Simulation summary

[r2SCAN+SOC] WC-type zirconium monosulfide (space group P-6m2, No. 187): volume per atom = 17.9 Å^3/atom; vs measured: ZrS (P4/nmm): volume 19.88 Å³/atom (diffraction)
[r²SCAN] rhombohedral SrCa3Pt6Zn2 (space group R3m, No. 160): volume per atom = 18.7 Å^3/atom
[N12] rhombohedral SrPdCl6 (space group R-3, No. 148): volume per atom = 26.0 Å^3/atom
[r2SCAN-L] hexagonal NiAu2Sn2 (space group P-6m2, No. 187): volume per atom = 19.7 Å^3/atom
[PBEsol] rock-salt magnesium selenide (space group Fm-3m, No. 225): volume per atom = 20.2 Å^3/atom
[PBEsol] orthorhombic MoNiSi (space group Imma, No. 74): volume per atom = 12.1 Å^3/atom
[PBEsol] cubic Cs2CaCdBr6 (space group Fm-3m, No. 225): volume per atom = 34.4 Å^3/atom
[PBEsol] rhombohedral InAlPSb (space group R3m, No. 160), -1.2% biaxial strain parallel to (0001): volume per atom = 26.6 Å^3/atom